cubic BAs [F-43m], -1.2% biaxial strain in the (110) plane by PBEsol → volume 13.4 Å³/atom; vs measured: unstrained BAs (F-43m): volume 13.63 Å³/atom (diffraction)
ZnSiN2 [R-3m], +1.6% biaxial strain in the (0001) plane, other dimensions held by PBE → mean electron effective mass 0.43 m_e
PdNiSi4 [R-3m] by r2SCAN → density 5.285 g/cm³, mean distance to the nearest neighbour 2.365 Å, lattice constant a 3.929 Å, lattice constant c 19.56 Å, mean distance from the Pd site to its 8 nearest neighbours 2.470 Å
cubic SrF2 [Fm-3m], at 15 GPa by SCAN → volume 14.0 Å³/atom; vs measured: SrF2 (Fm-3m) at ambient pressure: volume 15.54 Å³/atom (diffraction)